DFT results

Compound; Space group; System; experiment; Method; Remark; Result
Ag3BiSe4; Fmm2; -; -; hybrid DFT (HSE06); -; density of states within about 0.4 eV of the Fermi energy 0.298 states/eV per atom
Cu2HgSnSe2Te2; P1; -; -; DFT (LDA); -; density of states within about 0.4 eV of the Fermi energy 0.159 states/eV per atom
VMoP2; P63/mmc; -; -; MS2; -; density of states within about 0.4 eV of the Fermi energy 0.505 states/eV per atom
AuCu3-type YTl3; Pm-3m; fixed UTl3 cell; -; hybrid DFT (HSE06); -; density of states within about 0.4 eV of the Fermi energy 0.303 states/eV per atom
Al3In3P2N3Sb; Pmm2; biaxially strained by +1% in the (100) plane; -; MVS; -; density of states within about 0.4 eV of the Fermi energy 0.189 states/eV per atom
Cu5AuAg2In6Sn2; Fmm2; biaxially strained by +1.2% in the (010) plane; -; DFT-PBEsol; doubtful; "density of states within about 0.4 eV of the Fermi energy 0.301 states/eV per atom; strain energy 1.462 meV per atom"
ZrSn3S7Te; P3m1; -1.6% uniaxial deformation along [1-100]; -; vdW-DF2; -; density of states within about 0.4 eV of the Fermi energy 0.193 states/eV per atom
Hf3TiBi2As2; P3m1; -; -; vdW-DF3-opt1; -; density of states within about 0.4 eV of the Fermi energy 0.382 states/eV per atom
FeB-type HfSi; Pnma; -; -; DFT (LDA); -; density of states within about 0.4 eV of the Fermi energy 0.267 states/eV per atom
FeZn6Ga6; C2/m; -; -; TPSS; -; "density of states within about 0.4 eV of the Fermi energy 0.418 states/eV per atom; DOS spin polarization near EF -20.01 %; highest spin magnetic moment among all atomic sites 1.249 Bohr magnetons"
CaMg5InGa; C2/c; fixed CaMg5AlGa cell; -; hybrid DFT (HSE06); -; density of states within about 0.4 eV of the Fermi energy 0.305 states/eV per atom
MnFeCo2Pd6; P21/m; on the lattice of MnFeCo2Ni6; -; HISS; -; "density of states within about 0.4 eV of the Fermi energy 0.246 states/eV per atom; DOS spin polarization near EF -42.14 %; highest spin magnetic moment among all atomic sites 4.041 Bohr magnetons"
Ga2In2B2AsSb5; Pmm2; at p = 1.5 GPa; -; SCAN; -; density of states within about 0.4 eV of the Fermi energy 0.047 states/eV per atom
Si7C5Ge2; R3m; at p = 4 GPa; -; BEEF-vdW; -; density of states within about 0.4 eV of the Fermi energy 0.178 states/eV per atom
ZrV2SnSe8; P-3m1; magnetic ordering: ferromagnetic; -; DFT (LDA); -; "density of states within about 0.4 eV of the Fermi energy 0.532 states/eV per atom; DOS spin polarization near EF 64.35 %; highest spin magnetic moment among all atomic sites 1.279 Bohr magnetons"
HfZrTi2Nb4Ge4; Amm2; at p = 4 GPa; -; SCAN; -; density of states within about 0.4 eV of the Fermi energy 0.502 states/eV per atom
WV2S2Se4; P3m1; without spin polarization; -; DFT (LDA); -; density of states within about 0.4 eV of the Fermi energy 0.544 states/eV per atom
NbSn3S2Se6; P3m1; -; -; rev-vdW-DF2; -; density of states within about 0.4 eV of the Fermi energy 0.264 states/eV per atom
Ba2MnZn2As2O2; I4/mmm; without spin polarization; -; DFT-PBEsol; -; "density of states within about 0.4 eV of the Fermi energy 0.588 states/eV per atom; total energy relative to the ferromagnetically initialized calculation 1296 meV per Mn atom"
CoRh3Cu4Al8; Imm2; -; -; MS-B86bl; -; density of states within about 0.4 eV of the Fermi energy 0.125 states/eV per atom
SnPtS4; I41md; -; -; hybrid DFT (HSE06); -; density of states within about 0.4 eV of the Fermi energy 0.198 states/eV per atom
TaNbCN; C2; -; -; BLYP; -; density of states within about 0.4 eV of the Fermi energy 0.313 states/eV per atom
Sr3In2O4Te2; R-3m; on the lattice of Sr3Bi2O4Te2; -; r²SCAN+D3(BJ); -; density of states within about 0.4 eV of the Fermi energy 0.281 states/eV per atom
MnGe; P6/mmm; magnetic ordering: ferromagnetic; MnGe (B20 cubic, P213): ordered moment = 1.83 μB (for Mn, 10 K, neutron powder diffraction); WC; -; "density of states within about 0.4 eV of the Fermi energy 0.696 states/eV per atom; DOS spin polarization near EF 12.79 %; highest spin magnetic moment among all atomic sites 2.027 Bohr magnetons"